First-principles data

monoclinic BaPbO2 [#15]
functional: r2SCAN
volume: 20.0 Å³ per atom

shandite-type Pd3Pb2S2
functional: r2SCAN
volume: 20.8 Å³ per atom

Li6RhIn [Amm2]
functional: r2SCAN
volume: 16.3 Å³ per atom

orthorhombic Ag2PS3 [#19]
functional: HSE06
volume: 22.5 Å³ per atom
experimental value: volume 20.21 Å³/atom (diffraction)

alpha-LiBi
functional: r²SCAN+rVV10
volume: 23.6 Å³ per atom

trigonal GdZnAlGe2 [#156]
functional: PBEsol
volume: 20.2 Å³ per atom

cubic Ti2TaSn [#225]
functional: r2SCAN
volume: 17.8 Å³ per atom

triclinic Co2As2O5 [#2]
functional: r²SCAN+U
volume: 13.5 Å³ per atom

orthorhombic (SOF3)(PF6) [#62]
functional: HSE06+D3
volume: 13.2 Å³ per atom

rhombohedral ScAl2CON [#160]
functional: r2SCAN
volume: 11.2 Å³ per atom

TaMo2 [I4/mmm]
functional: r2SCAN
volume: 16.3 Å³ per atom

monoclinic AgSn3Te4 [#13]
functional: r²SCAN+rVV10
volume: 29.4 Å³ per atom

gamma2-Mn5Al8 [#160]
functional: r2SCAN
volume: 14.5 Å³ per atom

WTeSe [C2/m]
functional: r²SCAN+rVV10
volume: 23.9 Å³ per atom

orthorhombic Sc4Bi3Se [#65]
functional: r²SCAN+rVV10
volume: 25.1 Å³ per atom

monoclinic Sr2Rh2Al [#15]
functional: r2SCAN
volume: 23.1 Å³ per atom